DFT results

Compound, Space group, Case, Method, Cell volume per atom [Å³ per atom], lab value
monoclinic SnCd₂GeAs₄, "C2, #5", -, PET-OMat-S (machine-learned potential), 28, -
tetragonal LuLiCs₂I₆, "P4/mmm, #123", "P4/mmm ordered phase, 33% dissimilar pairs", PBEsol, 42, -
Ni3P, I-4, -2.4% uniaxial strain along [001], PBEsol, 10, unstrained Ni3P (I-4): volume = 10.98 Å³/atom (diffraction)
orthorhombic NiPd₃Fe₃Mn, "Pmm2, #25", +2.4% equibiaxial strain in (001), PBEsol, 13, -
hexagonal BaSe, "P6₃/mmc, #194", -, LDA, 34, BaSe (Fm-3m): volume = 35.94 Å³/atom (diffraction)
tetragonal MnMoAs, "P4/nmm, #129", -, PBEsol, 15, -
orthorhombic In₄NAs₃, "Pmm2, #25", -, r²SCAN, 25, -
trigonal PtHfSe₂Te₂, "P3m1, #156", -, r2SCAN+D3(BJ), 26, -
Cu2MnCl4, I-4, -, PET-OMat-S (machine-learned potential), 23, -
chalcopyrite AlAgTe₂, -, -, CHGNet 0.3.0 (machine-learned potential), 31, volume = 29.31 Å³/atom (diffraction)
rhombohedral BiIn₂Cu, "R3m, #160", -1.2% equibiaxial strain in (0001), SevenNet-0 (machine-learned potential), 25, -
orthorhombic AlGa₆PSb₆, "Imm2, #44", -, GAM, 30, -